Simulation summary

compound; space group; theory; result; expt.
vanadium monoxide; Pmmn; r2SCAN+U; "mean linear thermal expansion at 300 K 8.4 ppm/K; mean linear thermal expansion from 300 to 1000 K 10.2 ppm/K; fully quasi harmonic thermal expansion at 300 K 8.7 ppm/K; mean Gruneisen parameter at 300 K 1.35; thermal pressure at 300 K 4.4 MPa/K; zero point swelling 0.87 % of volume"; -
3R-tungsten disulfide; -; r2SCAN+rVV10; "mean linear thermal expansion at 300 K 6.9 ppm/K; mean linear thermal expansion from 300 to 1000 K 7.6 ppm/K; fully quasi harmonic thermal expansion at 300 K 7.3 ppm/K; mean Gruneisen parameter at 300 K 0.41; thermal pressure at 300 K 0.78 MPa/K; zero point swelling 0.37 % of volume"; -
clinopyroxene MgGeO3; C2/c; r2SCAN; "mean linear thermal expansion at 300 K 8.0 ppm/K; mean linear thermal expansion from 300 to 1000 K 9.8 ppm/K; fully quasi harmonic thermal expansion at 300 K 8.3 ppm/K; mean Gruneisen parameter at 300 K 1.05; thermal pressure at 300 K 2.8 MPa/K; zero point swelling 0.90 % of volume"; MgGeO3 (R-3): linear thermal expansion coefficient = 7.77 10⁻⁶/K (333 K, X-ray powder diffraction)
M-yttrium tantalate; C2/c; r2SCAN; "mean linear thermal expansion at 300 K 7.9 ppm/K; mean linear thermal expansion from 300 to 1000 K 9.1 ppm/K; fully quasi harmonic thermal expansion at 300 K 8.5 ppm/K; mean Gruneisen parameter at 300 K 1.46; thermal pressure at 300 K 3.7 MPa/K; zero point swelling 0.63 % of volume"; linear thermal expansion coefficient = 10 10⁻⁶/K (polycrystal, 298 to 1673 K, push-rod dilatometry)
kyawthuite (bismuth antimonate); -; r2SCAN; "mean linear thermal expansion at 300 K 8.5 ppm/K; mean linear thermal expansion from 300 to 1000 K 9.9 ppm/K; fully quasi harmonic thermal expansion at 300 K 8.9 ppm/K; mean Gruneisen parameter at 300 K 0.85; thermal pressure at 300 K 2.1 MPa/K; zero point swelling 0.73 % of volume"; -
beta-gallium selenide; -; r2SCAN+rVV10; "mean linear thermal expansion at 300 K 9.7 ppm/K; mean linear thermal expansion from 300 to 1000 K 10.1 ppm/K; fully quasi harmonic thermal expansion at 300 K 10.4 ppm/K; mean Gruneisen parameter at 300 K 0.48; thermal pressure at 300 K 0.75 MPa/K; zero point swelling 0.35 % of volume"; GaSe (phase not stated): linear thermal expansion coefficient = 10.8 10⁻⁶/K (single crystal, 300 K)
zircon (ZrSiO4); -; r2SCAN; "mean linear thermal expansion at 300 K 2.9 ppm/K; mean linear thermal expansion from 300 to 1000 K 4.0 ppm/K; fully quasi harmonic thermal expansion at 300 K 2.9 ppm/K; mean Gruneisen parameter at 300 K 0.75; thermal pressure at 300 K 1.9 MPa/K; zero point swelling 0.57 % of volume"; linear thermal expansion coefficient = 4.5 10⁻⁶/K (zircon, 293 to 1273 K), Grüneisen parameter = 1.071 (zircon, 298 K)
ordered CdTe0.875Se0.125; F-43m; r2SCAN+rVV10; "mean linear thermal expansion at 300 K 4.6 ppm/K; mean linear thermal expansion from 300 to 1000 K 4.9 ppm/K; fully quasi harmonic thermal expansion at 300 K 4.8 ppm/K; mean Gruneisen parameter at 300 K 0.50; thermal pressure at 300 K 0.60 MPa/K; zero point swelling 0.27 % of volume"; -
YAu2Si2; I4/mmm; r2SCAN; "mean linear thermal expansion at 300 K 14.5 ppm/K; fully quasi harmonic thermal expansion at 300 K 16.1 ppm/K; electrons part of thermal expansion 0.1 ppm/K; mean Gruneisen parameter at 300 K 2.54; thermal pressure at 300 K 5.3 MPa/K; zero point swelling 0.47 % of volume"; -
Al8C3N4; R-3m; r2SCAN; "mean linear thermal expansion at 300 K 4.3 ppm/K; mean linear thermal expansion from 300 to 1000 K 6.2 ppm/K; fully quasi harmonic thermal expansion at 300 K 4.4 ppm/K; mean Gruneisen parameter at 300 K 0.95; thermal pressure at 300 K 2.3 MPa/K; zero point swelling 0.85 % of volume"; -
perovskite calcium ruthenium trioxide; -; r2SCAN; "mean linear thermal expansion at 300 K 8.6 ppm/K; mean linear thermal expansion from 300 to 1000 K 10.3 ppm/K; fully quasi harmonic thermal expansion at 300 K 9.0 ppm/K; electrons part of thermal expansion 0.1 ppm/K; mean Gruneisen parameter at 300 K 1.64; thermal pressure at 300 K 4.8 MPa/K"; -
Si5O(PO4)6; R-3; r2SCAN; "mean linear thermal expansion at 300 K 4.0 ppm/K; mean linear thermal expansion from 300 to 1000 K 5.6 ppm/K; fully quasi harmonic thermal expansion at 300 K 4.0 ppm/K; mean Gruneisen parameter at 300 K 0.52; thermal pressure at 300 K 1.0 MPa/K; zero point swelling 0.86 % of volume"; -